When MgCdSe2 in Cm is calculated with r²SCAN0, the computed direct band gap is 3.424 eV.

When Ti2Mo2CN in Imm2, orthorhombic (biaxially strained by -1.5% in the (100) plane) is calculated with optB88-vdW, the DOS within ~0.2 eV of E_F is 0.953 states/eV per atom, the strain energy per atom is 5.330 meV per atom and the average in-plane normal stress (+ tensile, − compressive) is -4.062 GPa.

When Ni5Co2Sn in I4/mmm is calculated with DFT (PBEsol), the formation enthalpy is -0.07 eV atom⁻¹.

We ran HSE06 hybrid DFT on palmierite-type Ba3Nb2O8 (under 3 GPa pressure) and found that its lattice parameter a is 5.978 Å, its c is 21.13 Å, its theoretical density is 5.529 g/cm^3, its ⟨d_NN⟩ is 2.009 Å, its shortest Nb–neighbor distance in the first coordination shell is 1.821 Å and its distance from niobium to the furthest atom in its first coordination sphere is 1.836 Å. When Ba3Nb2O8 (R-3m) at ambient pressure is measured, a = 6.048, c = 21.289 Å (diffraction).

We ran DFT (PBEsol) on SbGaO2Se in P4mm, tetragonal and found that its atomic volume is 16.3 Å^3/atom.

When AuInSTe in R3m, rhombohedral is calculated with WC, the DOS within ~0.2 eV of E_F is 0.307 states/eV per atom.

We ran DFT (PBEsol) on ordered WGe0.5Sn1.5 in Cm, monoclinic and found that its computed electronic band gap is 0.00 eV.

When PbTaNO2 in P4mm is calculated with HSE06 hybrid DFT, the theoretical density is 10.46 g/cm^3, the ⟨d_NN⟩ is 2.075 Å, the lattice parameter a is 3.941 Å, the c is 4.436 Å and the average distance from the Pb site to its 8 nearest neighbors is 2.748 Å.

We ran r2SCAN meta-GGA on BaAg2SnSe3Te in P1 (-2% biaxial strain in the (001) plane) and found that its 50th-percentile optical transition energy is 4.417 eV, its strain energy per atom is 3.891 meV per atom and its average in-plane normal stress (+ tensile, − compressive) is -0.997 GPa.

We ran r2SCAN meta-GGA on Pd2CuSn in P4/mmm, tetragonal (lattice parameters set to Pd2AgSn values) and found that its DOS within ~0.2 eV of E_F is 0.594 states/eV per atom.

When VPd3 in Pm-3m, cubic (+4.5% axial strain in the [001] direction) is calculated with DFT-LDA, the DOS within ~0.2 eV of E_F is 1.224 states/eV per atom, the average Fermi velocity is 2.009 10⁵ m/s, the spin polarization around the Fermi energy is 88.02 % and the largest single-site spin moment (m_max) is 1.246 Bohr magnetons.

We ran r²SCAN-L on Gd2B3C2 in Cmmm, orthorhombic (+1.5% axial strain in the [001] direction) and found that its computed electronic band gap is 0.00 eV.

We ran MACE-MPA-0+D3(BJ) (machine-learned potential) on ordered HfPtS1.5Se2.5 in P3m1, trigonal (under 4 GPa pressure) and found that its atomic volume is 20.1 Å^3/atom.

We ran r2SCAN meta-GGA on FeSnPb in Ima2, orthorhombic (spin-paired calculation) and found that its atomic volume is 19.3 Å^3/atom.

When Bi2SeO6 in Cmce is calculated with r2SCAN meta-GGA, the 50th-percentile optical transition energy is 6.586 eV.

We ran r2SCAN meta-GGA on ordered InP0.75As0.25 in R3m, rhombohedral and found that its formation enthalpy is -0.38 eV atom⁻¹.

We ran r²SCAN+D3(BJ) on C31H19N3 in Cc, monoclinic (under 3 GPa pressure) and found that its average electron effective mass is 4.16 m0.

We ran r2SCAN meta-GGA on Ga5N2PAs2 in R3m (-2.4% biaxial strain in the (0001) plane, other dimensions held) and found that its computed electronic band gap is 0.00 eV.

When Mg2Y3Sn in P-3m1, trigonal (biaxially strained by +2.4% in the (0001) plane) is calculated with HSE06 hybrid DFT, the computed electronic band gap is 0.00 eV.

We ran r²SCAN+rVV10 on alpha-GeSe (+1.5% axial strain in the [010] direction) and found that its strain energy per atom is 0.987 meV per atom and its uniaxial stress σ (positive in tension) is 0.868 GPa.

We ran r2SCAN meta-GGA on Hf3Zr2In3 in Immm, orthorhombic (lattice parameters set to Hf3Ti2In3 values) and found that its bulk modulus B is 140 GPa.

When In2WBr6 in Fm-3m, cubic is calculated with HSE06 hybrid DFT, the minimum optical phonon frequency ω_min at the Γ point (imaginary modes negative) is -235.9 1/cm.

When Ca2CdO3 in Immm, orthorhombic is calculated with DFT (PBEsol), the bulk modulus B is 123 GPa.

We ran HSE06 hybrid DFT on CoNi4Cu3 in Cmmm, orthorhombic (remark: doubtful: it relaxed to a cell whose proportions differ from the given one's by over 8%) and found that its magnetization M is 0.67 μB/atom.